Simulation summary

(0 0 1) monoclinic MgPb surface (C2/m), d_slab = 16.1 Å | r2SCAN+rVV10 | work function φ 4.07 eV
MnAu2Al (Fm-3m), (110) surface, 4.5 Å film | PBE | work function φ 4.54 eV
NbMoSe4 (Pmma), sheet, 2 layers | LDA | work function φ 5.77 eV
TiSi (Cmmm), (010) surface, 4.1 Å film | PBEsol | work function φ 3.68 eV
Cr, slab cut parallel to the (111) plane, around 7 Å in thickness | LDA | work function φ 4.46 eV
(0 0 1) B20 CrSi surface, d_slab = 6.8 Å | PBEsol (remark: doubtful) | work function φ 4.45 eV; vs lab value: CrSi (P213): work function = 3.47 eV (298 K)
(0 0 1) tetragonal Hf₂TiN₃ surface (I4/mmm), d_slab = 13.5 Å | PBE | work function φ 2.31 eV
CaFeCoP2 (I-4m2), (100) surface, 5.7 Å film | PBE+D2 (remark: doubtful) | work function φ 4.04 eV
(0 1 0) orthorhombic TaNbW₂O₈ surface (Cmm2), d_slab = 10.5 Å | PBE | work function φ 4.40 eV
(1 0 0) orthorhombic Ag₃Sn surface, d_slab = 7.1 Å | PBEsol | work function φ 4.50 eV
(1 0 0) orthorhombic NbIrSi surface (Pnma), d_slab = 9.6 Å | PBEsol | work function φ 4.87 eV
(112̄0) hcp Ag surface, d_slab = 7.2 Å | BLYP | work function φ 4.04 eV; vs lab value: Ag (Fm-3m): work function = 4.52 eV
(101̄0) delta′-NbN surface (P6₃/mmc), d_slab = 5.2 Å | PBE | work function φ 3.55 eV; vs lab value: NbN (phase not stated): work function = 3.92 eV
(0 1 0) monoclinic Zr₂NiZnAl₂ surface (C2/m), d_slab = 3.8 Å | PBEsol | work function φ 4.13 eV
(0 1 0) CrB-type YGe surface (Cmcm), d_slab = 21.5 Å | PBEsol | work function φ 2.58 eV
(0 0 1) cubic TaC surface, d_slab = 4.5 Å | PBE | work function φ 3.23 eV; vs lab value: work function = 4.3 eV ((001) face, experiment quoted from Aizawa)